GaCl2I (#12), 3 GPa / HSE06+D3 / calculated VBM–CBM gap 4.07 eV
PdMn8 intermetallic (#139) / r2SCAN+rVV10 / calculated VBM–CBM gap 0.00 eV
tantalum tungsten boride (Ta2WB2) (#127) / HISS+SOC / calculated VBM–CBM gap 0.00 eV
HfTi2GeO8 (#65) / hybrid DFT (HSE06) / calculated VBM–CBM gap 3.45 eV
magnesium indium tin arsenide (MgIn2SnAs4) (#121) / DFT (LDA) (remark: doubtful: the gap is so narrow that the bands may be crossed or inverted) / calculated VBM–CBM gap 0.13 eV
trizirconium tetranitride (#166) / DFT (LDA) / calculated VBM–CBM gap 1.03 eV; vs expt.: Zr3N4 (cubic (c-Zr3N4), I-43d): band gap = 1.6 eV
magnesium cadmium sulfide (MgCdS2) (#122) / AM05 / calculated VBM–CBM gap 2.26 eV
hafnium tin sulfide (HfSnS4) (#156), -0.75% biaxial strain parallel to (0001) / evGW0@r2SCAN / calculated VBM–CBM gap 2.30 eV
BaBePH (P3m1) / r2SCAN0 / calculated VBM–CBM gap 2.97 eV
Li3Mg2BiO6 (C2/m) / hybrid DFT (HSE06) / calculated VBM–CBM gap 3.91 eV
BaScCu2Ge2 (P-3m1), on the lattice of BaYCu2Ge2 / hybrid DFT (HSE06) / calculated VBM–CBM gap 0.00 eV
hexagonal LiO (P63/mmc), -1% biaxial strain in the (11-20) plane / DFT (r2SCAN) / calculated VBM–CBM gap 2.88 eV; vs expt.: unstrained LiO (P63/mmc): optical gap = 3.0 eV (powder, 295 K, UV/Vis diffuse reflectance)
Ag2ICl (#123) / DD-r2SCANH / calculated VBM–CBM gap 2.30 eV
scheelite SrWO4 (I41/a), -0.75% uniaxial strain along [110] / hybrid DFT (HSE06) / calculated VBM–CBM gap 6.06 eV
yttrium lutetium iron oxide (Y2LuFeO) (#123), 15 GPa / hybrid DFT (HSE06) / calculated VBM–CBM gap 0.00 eV
Cs2Sb2STe2Se (#1) / hybrid DFT (HSE06) / calculated VBM–CBM gap 2.02 eV
Hf2ZrCN2 (P3m1), +3% uniaxial strain along [11-20] / hybrid DFT (HSE06) / calculated VBM–CBM gap 0.00 eV
Sc2InAlN4 (R-3m), +2% uniaxial strain along [0001] / HSE03 / calculated VBM–CBM gap 2.35 eV
Ga4Al2As5P (Cm) / optPBE-vdW / calculated VBM–CBM gap 0.71 eV
tantalum vanadium silicide (Ta2VSi6) (#21) / DFT (r2SCAN) / calculated VBM–CBM gap 0.00 eV
K2NaLiSSe (#25), +1% biaxial strain parallel to (100) / HSE12s / calculated VBM–CBM gap 3.45 eV
ReCr5 (P2/m) / DFT (r2SCAN) (remark: doubtful) / calculated VBM–CBM gap 0.00 eV
barium strontium niobium oxide (BaSrNb2O6) (#225) / rSCAN / calculated VBM–CBM gap 0.00 eV
magnesium tin bromide (MgSnBr6) (#148), +1.5% biaxial strain parallel to (0001) / hybrid DFT (HSE06) / calculated VBM–CBM gap 2.25 eV
MgAu3In2 intermetallic (#164) / DFT (LDA) / calculated VBM–CBM gap 0.00 eV
magnesium cadmium telluride (MgCdTe2) (#38) / DFT (r2SCAN) / calculated VBM–CBM gap 1.86 eV
CuAu-ordered copper aluminium disulphide / M11 / calculated VBM–CBM gap 7.72 eV; vs expt.: CuAlS2 (chalcopyrite, I-42d): band gap = 3.5 eV
anatase titanium(IV) oxide, -0.75% [100] uniaxial strain / LDA (VWN) / calculated VBM–CBM gap 2.06 eV; vs expt.: unstrained TiO2 (anatase, I41/amd): band gap = 3.2 eV
monoclinic lanthanum orthoniobate, -1.6% [001] uniaxial strain / hybrid DFT (HSE06) / calculated VBM–CBM gap 5.26 eV; vs expt.: unstrained LaNbO4 (monoclinic fergusonite, C2/c): band gap = 4.35 eV (powder, UV-vis diffuse reflectance)
LiIBr2 (R-3m) / TASK / calculated VBM–CBM gap 1.48 eV
W5NbRh2 intermetallic (#115) / DFT (LDA) / calculated VBM–CBM gap 0.00 eV
magnesium zinc telluride (MgZnTe2) (#31) / DFT (r2SCAN) / calculated VBM–CBM gap 2.27 eV